Simulation summary

formula	space group	system	measured	theory	remark	result
calcium iodide CaI₂	P4₂/mnm	-	-	GW (G0W0 from LDA)	-	computed smallest direct gap 5.597 eV
hexagonal Li₃Sb	P6₃/mmc	-	volume = 19.88 Å³/atom (diffraction)	PBE+D3(BJ)	-	volume 18.5 Å³/atom
nickel silicide NiSi₂	Fm3̄m	-1.6% equibiaxial strain in (110)	unstrained NiSi2 (Fm-3m): volume = 13.17 Å³/atom (diffraction)	DFT (PBE)	-	volume 13.2 Å³/atom
hafnium zirconium titanium oxide HfZrTi₂O₈	C2/m	-	-	r2SCAN+D3(BJ)	-	computed band gap 2.54 eV
Ru₂PtAgAl intermetallic	I4mm	+4.5% axial strain in the [110] direction	-	MS2	doubtful	energy relative to the unstrained cell 16.32 meV/atom
Sn₄SSeTe₂	Pm	-	-	r2SCAN+rVV10	-	density 6.009 g/cm³; mean distance to the nearest neighbour 2.822 Å; lattice constant a 6.289 Å; lattice constant b 4.309 Å; lattice constant c 8.691 Å; β of the conventional cell 99.28 °
Zn₂Ni₂SbAs	P4mm	-	-	DFT (PBE)	-	density of states within about 0.2 eV of the Fermi level 0.438 states/eV per atom
In2PF	P4/nmm	-	-	SevenNet-l3i5 (machine-learned potential)	-	lowest optical phonon at the zone centre (negative if imaginary) 11.06 cm⁻¹
rocksalt InP	Fm3̄m	-	-	MS2	-	density of states within about 0.2 eV of the Fermi level 0.496 states/eV per atom; mean Fermi velocity 7.010 10⁵ m/s; energy relative to the wurtzite structure 231.3 meV/atom
vanadium hafnium tantalum sulfide VHfTaS₆	P3m1	+2% [11̄00] uniaxial strain, lateral dimensions fixed	-	DFT (PBE)	-	net moment 0.12 μB/atom
lutetium gallium aluminum oxide Lu₂GaAlO₆	R3	-	-	DFT (PBE)	doubtful	hole mass (harmonic mean over directions) 1.908 m_e
Ni₄SiAs₈	I4₁/a	-	-	DFT (PBE)	-	largest spin moment on one atom 0.000 μB